DFT results

Within PBEsol, orthorhombic BrO4Rb(1 0 0) surface (space group Pnma, orthorhombic) (9.4 Å film) is found to have an E_vac − E_CBM of 3.9 eV.
orthorhombic Fe5MnNi4 (space group Pmmm, orthorhombic) was studied in SevenNet-0 (machine-learned potential), where its E_form equals 0.0 eV per atom.
Cl substituting for I (site 2 of 2) in EuLaI4 (space group C2/c) (1 in 16) was studied in HSE06 (remark: doubtful), where its electronic DOS in a window of about ±0.4 eV centered on the Fermi energy equals 0.118 states/eV per atom.
Cr substituting for Si in SiS2 (space group P21/c) (1 in 12) was studied in HISS, where its computed maximum bandgap in the neighbourhood of the Fermi energy equals 2.337 eV, its computed E_gap (HOMO-LUMO) equals 2.337 eV, its total magnetization of the cell equals 2 μB and its highest spin magnetic moment among all atomic sites equals 2.261 μB.
rhombohedral CoNiRu2 (space group R-3m, rhombohedral) was studied in PBEsol, where its E_form equals 0.2 eV per atom.
tetragonal Al4MoNbNi2 (space group P-4m2, tetragonal) was studied in r2SCAN, where its electronic DOS in a window of about ±0.4 eV centered on the Fermi energy equals 0.814 states/eV per atom.
cubic AlIr2Zn (space group Fm-3m, cubic) was studied in HSE06, where its computed band-gap energy equals 0.0 eV.
rhombohedral Bi2Li4Sr(11-20) surface (space group R-3m, rhombohedral) (11.9 Å film) was studied in r²SCAN+rVV10, where its ionization energy equals 4.1 eV.
Within r²SCAN+SOC, In substituting for Al in YZn2Al2 (space group I4/mmm) (10% In) is found to have an electronic DOS in a window of about ±0.4 eV centered on the Fermi energy of 0.256 states/eV per atom.
Within vdW-DF-cx, neutral V_Te (site 5 of 6) in monoclinic TaTe3 (space group P21/m, monoclinic) (32-atom cell) is found to have a highest spin magnetic moment among all atomic sites of 0.004 μB.
Within MACE-MPA-0 (machine-learned potential), Sr2CdBi2 (space group Cmc21) is found to have a volume of 35 Å^3/atom.
Within r²SCAN+rVV10, P_S (site 1 of 2) in monoclinic PbSSeSn (space group Cm, monoclinic) (1 in 9) (remark: doubtful) is found to have a ΔE_sub of 1.2 eV.
rhombohedral BiMgO3(11-20) surface (space group R-3, rhombohedral) (11.1 Å film) was studied in LDA (remark: doubtful: it includes the strain energy of another functional's geometry), where its specific surface energy equals 1.1 J/m2.
Se_Te (next to 2 Be and 2 Zn) in tetragonal BeTe4Zn3 (space group P-4m2, tetragonal) (1 in 16) was studied in r2SCAN, where its a-axis lattice constant equals 4.218 Å, its lattice constant c equals 11.99 Å, its ⟨d⟩ from the doped site to its 4 NNs equals 2.420 Å and its change in average atomic volume equals -1.418 %.
Cu substituting for Ni (next to 1 Co and 11 Ni) in CoNi8 (space group I4/mmm) (1 in 24) was studied in r2SCAN, where its a-axis lattice constant equals 7.382 Å, its lattice constant c equals 3.494 Å, its ⟨d⟩ from the doped site to its 12 NNs equals 2.480 Å and its change in average atomic volume equals 0.325 %.
Experiment gives Co2FeIn (Fm-3m) a volume of 11.67 Å³/atom (diffraction). Within PBEsol, orthorhombic Co2FeIn (space group Immm, orthorhombic) is found to have a volume of 13 Å^3/atom.
La6Te3SeS2 (space group C2/m) was studied in HSE06, where its computed band-gap energy equals 0.0 eV.
Within HSE06, Ir_Rh in cubic Cu4RhTa (space group F-43m, cubic) (1 in 4) (remark: doubtful: it includes the strain energy of another functional's geometry) is found to have a ΔE_sub of -0.1 eV.
orthorhombic InRhZr (space group Amm2, orthorhombic) was studied in HSEsol, where its electronic DOS in a window of about ±0.4 eV centered on the Fermi energy equals 0.584 states/eV per atom.
Within optB88-vdW, the (10-10) surface of Zr6CuTe2 (space group P-62m) (19.7 Å film) is found to have a vacuum work function of 3.8 eV.
Within MVS, the (110) surface of Hf4Pd (space group I4/mmm) (9.0 Å film) is found to have an electronic DOS in a window of about ±0.2 eV centered on the Fermi energy of 0.765 states/eV per atom.
Neutral V_Ta in tetragonal Mo2TaTi (space group P4/mmm, tetragonal) (32-atom cell) was studied in HSE06, where its electronic DOS in a window of about ±0.4 eV centered on the Fermi energy equals 0.791 states/eV per atom.
Within SCAN+rVV10, a sheet of HfTiS2Se2 (space group C2/m) (1 layer) is found to have a computed min. direct gap of 0.348 eV.
TlSe-type InGaTe2 (space group I4/mcm) was studied in SCAN (remark: doubtful: it includes the strain energy of another functional's geometry), where its E_form equals -0.3 eV per atom.